BaCu2SiS4 (I222) / r2SCAN+rVV10 / crystal density 4.02 g/cm3 / E_compound − E_competing phases 48 meV atom⁻¹ / energy of cohesion 4.51 eV atom⁻¹
LuAgBr4 (P2/c) / DFT-HSE06 / calculated electronic band gap 4.06 eV
FeVReO6 (P-421m) / r2SCAN+rVV10 / magnetic moment 0.00 Bohr magnetons per atom
perovskite potassium nickel trifluoride (Pm-3m) / r2SCAN+U / average volume per atom 12.9 Å³ per atom
UAu2Al2 (P-3m1) / DFT-r2SCAN / magnetic moment 0.00 Bohr magnetons per atom
Ba5In4Te4S7 (Imm2) / DFT-r2SCAN / average volume per atom 32.4 Å³ per atom [experimental value: volume 31.43 Å³/atom (293 K, diffraction)]
LiBeCl3 (C2) / DFT-r2SCAN / G 11.4 GPa / Young's modulus of elasticity 27 GPa
Rb2AuSn (Cmcm) / DFT-HSE06 / calculated electronic band gap 0.00 eV
MgHgTe2 (Pmc21) / r2SCAN+rVV10 / average volume per atom 34.1 Å³ per atom
NaZn4As3 (R-3m) / DFT-HSE06 / calculated direct band gap 0.80 eV
Cs3As (Fm-3m) / r2SCAN+rVV10 / E_f -0.46 eV atom⁻¹
Rb4Pb2Ti3O7 (P-1), no spin / r2SCAN+rVV10 / G 14.4 GPa / Young's modulus of elasticity 36.6 GPa
NaFe2S3 (P21/m) / DFT-r2SCAN / calculated direct band gap 1.35 eV
U4C3As2 (C2/m) / DFT-r2SCAN / average volume per atom 18.7 Å³ per atom
Sr2BN2I (P63/mmc) / r2SCAN+rVV10 / energy of cohesion 5.05 eV atom⁻¹
BeVO2(AsO4) (Fdd2) / DFT-r2SCAN / average volume per atom 15.1 Å³ per atom